Q: What does r2SCAN+U give for CoMnF8 (P-1) (element: Li)?
A: The calculated Eg after Li filling is 2.73 eV.

Task: estimate the r2SCAN result for Sc4NiPt6Ga6 (Im-3m, #229).
Answer: volume per atom 16 Å³ per atom

Q: What does PBE give for KNa5O3 (P3m1, #156)?
A: The B0 is 30 GPa.

Q: What does r2SCAN, Reuss's bound at 300 K give for half-Heusler ZrPtSn?
A: The r2SCAN Reuss-averaged bulk modulus at 300 K is 142.2 GPa.

Task: estimate the r2SCANh result for V2WO8 (C2, #5).
Answer: volume per atom 12 Å³ per atom

Q: What does r2SCAN+rVV10 give for Th2Cd (I4/mcm, #140)?
A: The density is 10.90 g/cm^3, the crystal binding energy relative to isolated atoms is 4.81 eV per atom and the N(EF) is 1.005 per eV per atom.

Q: What does r2SCAN give for LaMg2Cu (Cmcm)?
A: The total magnetic moment per atom is 0.0 μB per atom.

Q: What does r2SCAN give for LuZrHgGa2 (Pmc2_1, #26)?
A: The total magnetic moment per atom is 0.0 μB per atom.

Q: What does PBE give for VFe3 (Fm-3m, #225)?
A: The volume per atom is 12 Å³ per atom.

Task: estimate the r2SCAN result for Mn2SiO6 (P4_2/mnm, #136).
Answer: density 4.96 g/cm^3, ΔE vs. competing phases 56 meV per atom and crystal binding energy relative to isolated atoms 5.42 eV per atom

Q: What does r2SCAN give for Nb2RuB6 (P6/mmm, #191)?
A: The volume per atom is 9 Å³ per atom.

Task: estimate the PBE result for cubic Laves phase HfCo2.
Answer: enthalpy of formation -0.4 eV per atom
When it is measured, the formation enthalpy is -0.4084 eV/atom (298 K, direct synthesis calorimetry).

Q: What does r2SCAN give for KLi2YBi2 (P-3m1, #164)?
A: The total magnetic moment per atom is 0.0 μB per atom.

Task: estimate the r2SCAN+U result for CaYV2O6 (P2_1, #4) (remark: the magnetic order is undecided).
Answer: total magnetic moment per atom 0.3 μB per atom

Task: estimate the r2SCAN result for MgAu3 (Pmmn, #59).
Answer: volume per atom 17 Å³ per atom
In the lab, MgAu3 (Cmcm) shows a volume of 16.92 Å³/atom (diffraction).

Q: What does r2SCAN give for K2Mn4S5 (C2/m)?
A: The density is 2.79 g/cm^3 and the crystal binding energy relative to isolated atoms is 3.81 eV per atom.

Task: estimate the r2SCAN+U result for zircon-type NdCrO4.
Answer: volume per atom 14 Å³ per atom
As measured, it has a volume of 14.22 Å³/atom (diffraction).

Task: estimate the r2SCAN result for PaOF3 (P4_122, #91).
Answer: density 6.76 g/cm^3 and crystal binding energy relative to isolated atoms 6.33 eV per atom

Task: estimate the r2SCAN+rVV10 result for K5As2O4(N3)3 (P1).
Answer: calculated band gap Eg 4.4 eV

Task: estimate the HSE06 result for RbAuI2 (P2/m, #10).
Answer: volume per atom 51 Å³ per atom

Q: What does r2SCAN give for V3AlN (Pm-3m, #221)?
A: The calculated band gap Eg is 0.0 eV.

Task: estimate the r2SCAN+rVV10 result for Ca2ZnBi2 (Pmc2_1, #26).
Answer: total magnetic moment per atom 0.0 μB per atom

Task: estimate the r2SCAN result for Na2CoO2 (Pnma, #62).
Answer: total magnetic moment per atom 0.0 μB per atom

Task: estimate the PBE result for TiFeCo2Al2 (P-3m1, #164).
Answer: density 6.33 g/cm^3, ΔE vs. competing phases 27 meV per atom, crystal binding energy relative to isolated atoms 5.07 eV per atom and N(EF) 0.17 per eV per atom